Q: What does r2SCAN meta-GGA give for cubic BaF2 (No. 225)?
A: The volume is 20 A^3/atom.
Measurements on BaF2 (Fm-3m) find a volume of 19.86 Å³/atom (diffraction).

Task: estimate the r2SCAN meta-GGA result for V_N^{0} (next to 4 Hf and 2 Ta) in Hf4TaC3N2 (No. 8) (relative to the pure elements, supercell of 30 atoms) (remark: doubtful).
Answer: E_form 3.0 eV

Task: estimate the N12 result for the (11-20) surface of CsRbLa2O4 (P-6m2) (9.3 Å film).
Answer: VBM depth below vacuum 2.3 eV

Task: estimate the r²SCAN+SOC result for Pb substituting for Al (next to 6 Al, 4 Cu and 4 Rh) in RhCu2Al3 (P4/mmm) (1 in 12).
Answer: energy of substitution 3.1 eV